non-crystalline SiCN hydrogenated to 39 at.% H (cell formula Si36N22C28H54), reaction Si-N + HCl → Si-Cl + H-N of one molecule with one Si-N bond, cleavage of one typical 1.77 Å bond between the attacked Si (bonded to 1 N, 3 C) and N (bonded to 3 Si, at 113° and 119° to the cleaved bond) | transition-state theory on r2SCAN+rVV10 (remark: not checked against measurements; the glass is a bond-switching model; may be several orders of magnitude too high; the highest of 2 saddles; rough, as the saddle's unstable mode wasn't resolved; no tunnelling or back reaction) | log10 of the rate constant in s⁻¹ (once the molecule is beside the bond, 25 °C): -15.6 | log10 of the rate per bond in s⁻¹ (in equilibrium with the gas at 1 bar, 25 °C): -15.9
clean Mo(110), Mo(CO)6 adsorbed on a full inhibitor layer of hexanethiol (bound by HexSH → C6H13* + S* + ½ H2; 2.6 per nm²), cell footprint 1.54 nm² | transition-state theory on rev-vdW-DF2//r2SCAN+rVV10 (remark: not checked against measurements; with estimated vibrations) | Arrhenius activation energy of molecular desorption (250 °C): 0.38 eV | log10 of the rate constant of molecular desorption in s⁻¹ (150 °C): 11.9 | log10 of the rate constant of molecular desorption in s⁻¹ (250 °C): 12.8
amorphous InGaZnO_x (In/Ga/Zn molar ratio 5/1/3), Ga atom (bonded to 4 O; 3.81 Å from the defect) at an O vacancy (charge 0; the missing O was bonded to 3 In and 1 Zn; nearest metals Zn at 1.6 Å, In at 2.0 Å, In at 2.2 Å, In at 2.4 Å and In at 3.6 Å) | HSE06 on r2SCAN geometries (remark: such values missed their lab check; a learned potential made the glass; it may ionize in a larger cell) | quadrupole coupling C_Q of ⁷¹Ga: 14.7 MHz
reaction 1/6 AlH3(N(CH3)3)(g) + IrCl(CO)3(g) → Ir(s) + 1/6 AlCl3(g) + 1/6 N(CH3)3(g) + 3 CO(g) + 1/2 HCl(g) | rev-vdW-DF2 (remark: this method missed its lab check, putting depositions too far uphill) | electronic reaction energy: 1.43 eV | reaction free energy with each gas at 1 bar (200 °C): -0.44 eV | reaction free energy with each gas at 1 bar (300 °C): -0.80 eV | reaction free energy with each gas at 1 bar (400 °C): -1.15 eV
amorphous InGaZnO4 (a-InGaZnO4), In atom (bonded to 5 O; 3.59 Å from the defect) at an O vacancy (charge +2; the missing O was bonded to 2 In, 1 Ga and 1 Zn; nearest metals In at 2.3 Å, In at 2.3 Å, Zn at 2.5 Å, Ga at 2.9 Å and Ga at 3.2 Å) | LAK on r2SCAN geometries (remark: such values missed their lab check, which had only other elements; a learned potential made the glass) | quadrupole coupling C_Q of ¹¹⁵In: 261 MHz
rhombohedral lanthanum aluminum oxide (space group R-3c, no. 167), lanthanum–oxygen divacancy (VLa–VO), charge -1, atom: Al with 5 O at 1.78 to 1.88 Å, 2.1 Å from the defect | r2SCAN ΔSCF (remark: such values missed their lab check, which had only other elements) | core-level Al 2p binding-energy shift (relative to the perfect crystal): 0.01 eV | initial-state part of the Al 2p shift (relative to the perfect crystal): 0.02 eV | final-state (screening) part of the Al 2p shift (relative to the perfect crystal): -0.01 eV
the reaction Ru(hfac)(CO)2* → Ru(hfac)(CO)* + CO* on Ru(0001), hfac: hexafluoroacetylacetonate | harmonic transition-state theory on RPBE//rev-vdW-DF2 | log10 of the forward rate constant in s⁻¹ (200 °C): 9.8 | log10 of the forward rate constant in s⁻¹ (300 °C): 10.4 | log10 of the forward rate constant in s⁻¹ (400 °C): 10.9 | log10 of the backward rate constant in s⁻¹ (300 °C, per site at unit coverages): 7.1
ditantalum carbide (space group P-3m1, no. 164), vacancy-mediated migration of Al, substituting for Ta, as a complex with a vacant Ta site | PBEsol on r2SCAN geometries (remark: not checked against measurements; activation energies built on it missed their lab check) | migration barrier (within the (001) plane): 3.46 eV | upper bound on the migration barrier (in all three dimensions): 5.71 eV | top of the highest hop in which the guest moves (above the lowest guest-vacancy pair): 1.83 eV
SiH3OC(CH3)(CHC(CH3)(O)) surface species on Rh(211) | detailed balance with unit sticking on RPBE//rev-vdW-DF2 (remark: the same calculation in rev-vdW-DF2 missed its lab check on binding energies; a lower, chelated state may have been missed) | log10 of the desorption rate constant in s⁻¹ (200 °C): 12.0 | log10 of the desorption rate constant in s⁻¹ (300 °C): 13.1 | log10 of the desorption rate constant in s⁻¹ (400 °C): 13.9
pair of neutral Co and Tl atoms in vacuum, lowest-lying state found, classical elastic scattering, repulsive part of the interaction, vs. relative kinetic energy | scalar-relativistic MP2 (remark: not checked against measurements; less sure, as one determinant describes the pair poorly; far from CCSD(T), as second order isn't enough) | momentum-transfer cross section (at 100 eV): 4.71 Å² | momentum-transfer cross section (at 300 eV): 2.97 Å²
gas-phase reaction Ta(NEtMe)5 + NH3 → Ta(NH2)(NEtMe)4 + HNEtMe | transition-state theory on ωB97M(2)//PBE0-D3(BJ) (remark: not checked against measurements; the barrier from the reactants' complex may be much higher) | log10 of the rate per molecule in s⁻¹ under 100 Pa of the co-reactant (200 °C): -1.6 | log10 of the rate per molecule in s⁻¹ under 100 Pa of the co-reactant (300 °C): -1.0 | log10 of the rate per molecule in s⁻¹ under 100 Pa of the co-reactant (400 °C): -0.5
Pb_Sn in free-standing monolayer 1T-SnS2 | HSE06 (remark: such sites, shapes and spins missed their lab check) | net spin moment (charge -2): 0.0 μB | distance from the Pb atom to its nearest neighbour, S (charge -2): 2.86 Å | Bader charge of the Pb atom (charge -2): 1.08 e
gaseous SnF(NH2)2, name: diamidofluorotin | B2GP-PLYP-D3(BJ)//ωB97X-D3(BJ) (remark: not checked against measurements) | vertical ionization energy: 8.31 eV | adiabatic ionization energy: 7.57 eV | vertical electron affinity: 1.89 eV | adiabatic electron affinity: 2.58 eV | anion vertical detachment energy: 3.22 eV
gas-phase dissociation Ga(OMe)3 → Ga(OMe)2 + OCH3 | B2GP-PLYP-D3(BJ)//ωB97X-D3(BJ) (remark: not checked against measurements) | bond dissociation energy at 0 K: 3.76 eV
CH2CH(ads) on CoSi2(111) with Si termination | RPBE//rev-vdW-DF2 (remark: the same calculation in rev-vdW-DF2 missed its lab check) | formation energy (against CH4(g) and H2(g)): 2.45 eV
hydroxyl-covered monoclinic HfO2(-111) with OH densities of 2.3 nm⁻² (terminal) and 2.3 nm⁻² (bridging), surface O atom (bonded to H and Hf, and to Al of the adsorbate; accepting an H bond from O; level with the adsorbate-free surface's top heavy atom) beside intact adsorbed AlMe3, surface coverage 0.76 nm⁻² | r2SCAN on r2SCAN+rVV10 geometries | Bader charge of O (ground state): -1.40 e | Bader charge of O (with the core hole, counting its charge): -0.84 e
MoCl5/SiHCl3/H2 thermal ALD of MoSi2 (dosed in that order) on Si-terminated t-MoSi2(112) (t = tetragonal), doses: 10 Pa for 2 s then 100 Pa for 10 s then 100 Pa for 10 s, with 5 s purges | a mean-field microkinetic model on r2SCAN+rVV10//rev-vdW-DF2 (worse than guessing on published processes) (remark: this model missed its lab check; some by-products' volatility is assumed; saturation is unsure, as dense layers rebuild the surface; etching, with solid MoCl2 favoured; that may be false, as this functional puts deposition too far uphill) | net Mo growth per cycle (200 °C): -0.25 atoms/nm² | net Si growth per cycle (200 °C): -0.50 atoms/nm²
host-network oxygen near the interface of a-In3GaZn2O8 covered by a-HfO2, 2.1 Å into the amorphous HfO2 from interface 2, total charge +1, reaction: O-H → H on another O, sought towards the channel's middle | HSE06 (remark: one path at one site in one model; the start is hardly a minimum; not checked against measurements) | forward barrier: 0.02 eV | reaction energy (final less initial state): -0.47 eV
rutile (titanium(IV) oxide), O vacancy defect (VO), charge 0, spin 1, about C1 symmetry, nucleus: Ti with 6 O at 1.98 to 2.05 Å, 5.45 Å from the atom with the most spin | r2SCAN on HSE06 geometries (remark: hardly checked against measurements for such a metal; much of the isotropic part may be the PAW potential's error; the orbital term is left out, and may be large; in a test radical the isotropic part was over 25% off the all-electron value) | isotropic ⁴⁷Ti hyperfine coupling a: 4.95 MHz
zinc-blende gallium monoarsenide, P-for-Ga substitution (PGa), total magnetization (μB): 1 for q = +1, 0 for q = 0, metastable minimum for q = 0 | HISS (remark: the same atoms are lower as another defect; from an extrapolated curve; such barriers missed their lab check, and real ones can be far lower) | classical capture barrier from the configuration-coordinate curves (electron capture at charge +1): 0.22 eV
h-Al2Ti, a < c < b | r2SCAN | lattice constant a: 3.914 Å | lattice constant b: 12.075 Å | lattice constant c: 3.991 Å [experiment: a = 3.959, b = 12.094 Å (diffraction, on the paper's own axes)]
Al/Ru-terminated RuAl(110) slab with Ge substituted for one of its top-layer Ru atoms | rev-vdW-DF2 (remark: this method missed its lab check on pure metals) | substitution energy (Ge taken from solid Ge, Ru returned to solid Ru): -0.86 eV | segregation energy (from the like site 4.2 Å deep, negative if this site is favored): -1.87 eV
gas-phase dissociative ionization e⁻ + BH2Et → BHEt + H⁺ + 2 e⁻ | r2SCAN-D4//ωB97X-D3(BJ) (remark: not checked against measurements) | thermochemical threshold energy at 0 K: 17.82 eV
bare Cu(111), tetrakis(dimethylamido)hafnium adsorbed on a full inhibitor layer of diethyl sulfide (bound by Et2S → C4H9S* + ½ H2; 2.7 per nm²), less one molecule per cell,, 1.48 nm² cell | transition-state theory on optB88-vdW//r2SCAN+rVV10 (remark: not checked against measurements; with estimated vibrations) | Arrhenius activation energy of molecular desorption (250 °C): 1.08 eV | log10 of the rate constant of molecular desorption in s⁻¹ (150 °C): 6.2 | log10 of the rate constant of molecular desorption in s⁻¹ (250 °C): 8.7 | log10 of the rate constant of molecular desorption in s⁻¹ (350 °C): 10.4
gas-phase reaction of NiCl2 with H2 giving the oxidative-addition product NiH2Cl2 | r2SCAN-D4 on a saddle from the learned potential OrbMol-v2 (remark: not checked against measurements; DFT didn't confirm this saddle) | transition-state electronic energy relative to the separated reactants (quintet path, step 1 of 2): 459.6 kJ/mol | transition-state electronic energy relative to the separated reactants (quintet path, step 2 of 2): 337.3 kJ/mol
titanium disilicide (space group Fddd, no. 70), C bound to the Si vacancy, C coordinated by 3 Si and 1 Ti, vacancy formation energy included, C referenced to diamond and removed Si to elemental Si | RPBE on rescaled r2SCAN geometries (remark: not checked against measurements) | solution energy (without zero-point energy): 2.98 eV
wurtzite AlN (space group P63mc), Bi on Al's site, charge +2 | r2SCAN | on-site force constant of Bi (softest direction): 27.5 eV/Å² | on-site force constant of Bi (intermediate direction): 31.4 eV/Å² | on-site force constant of Bi (stiffest direction): 31.4 eV/Å²
the aqueous cleavage of the Si-C bond of Si(OH)3-CH3 (a cluster model of a low-k organosilicate) by acid hydrolysis with H3O⁺, 3 further explicit waters, etchant at 1 mol/L, dissociative path | B3LYP-D4/C-PCM (remark: this method missed its lab check; probably too high, as the hydronium must stay beside the bond) | Gibbs energy rise at 25 °C (between the two points that set ωB97M-V's barrier): 173.4 kJ/mol
atomic Cl adsorbed on N-terminated ε-TaN(10-11) | optB88-vdW//rev-vdW-DF2 (remark: the same calculation in rev-vdW-DF2 missed its lab check) | adsorption energy (negative if bound): -4.78 eV | formation energy (against HCl(g) and H2(g)): -2.58 eV
non-crystalline In-Zn oxide of metal composition In:Zn = 1:3, O atom (neighbours In at 2.13 Å (which has 6 O), In at 2.15 Å (6 O), In at 2.16 Å (6 O), Zn at 2.28 Å (3 O); 3.62 Å from the defect) at an O vacancy (charge 0; the missing O was bonded to 1 In and 3 Zn; nearest metals Zn at 1.7 Å, Zn at 1.9 Å, In at 2.2 Å, Zn at 2.4 Å and Zn at 3.1 Å) | LAK ΔSCF on r2SCAN geometries (remark: not checked against measurements; a learned potential made the glass; it may ionize in a larger cell) | core-level O 1s binding-energy shift (relative to its element's mean in the defect-free film): -0.37 eV
the (10-14)[1-210] symmetric tilt grain boundary in hcp Hf | r2SCAN (remark: not checked against measurements) | work of cleaving the perfect crystal on the boundary's planes: 4.14 J/m²
the (11-24)[1-100] symmetric tilt grain boundary in hcp Os | PBEsol (remark: not checked against measurements) | work of separation: 6.20 J/m²